Compound; Symmetry; Case; measured; Functional; λe-ph; Mean free path le of conduction electrons at 300 K [nm]
rock-salt scandium monoantimonide; -; at 6 GPa; -; r²SCAN; 0.096; 33.94
hexagonal close-packed elemental barium; -; -; -; PBEsol; 0.396; 4.491
B2 TiOs; Pm-3m; -; -; PBEsol; 0.095; 55.19
CsCl-type YZn; -; -; -; r²SCAN; 0.568; 3.082
B2 WMo; Pm-3m; -; -; r²SCAN; 0.344; 14.58
rock-salt lanthanum monosulphide; Fm-3m; -; -; r²SCAN; 0.421; 6.526
AuIn2; Fm-3m; -; -; PBEsol; 0.385; 15.56
B2 AuY; Pm-3m; -; -; r²SCAN; 0.555; 5.089
C54-titanium disilicide; -; +0.75% uniaxial strain along [010]; -; PBEsol; 0.278; 12.07
ZrTi3N4; Cmmm; -; -; PBEsol; 0.720; 3.993
delta′-LiAl3; Pm-3m; -; -; r²SCAN; 0.377; 18.59
CsCl-type RuGa; -; at 3 GPa; -; r²SCAN; 0.447; 6.378
B2 TiRu; -; -; -; r²SCAN; 0.130; 37.03
rock-salt LaSe; Fm-3m; -; electron–phonon coupling constant = 0.42 (by McMillan's formula, quoted in Table S2 with specific-heat data); r²SCAN; 0.458; 5.476
γ-vanadium dihydride; -; -; -; r²SCAN; 0.357; 5.031
body-centered cubic elemental sodium; -; +1.12% shear strain between [110] and [001]; unstrained Na (Im-3m): electron–phonon coupling constant = 0.16 (recommended thermodynamic lambda); PBEsol; 0.182; 38.84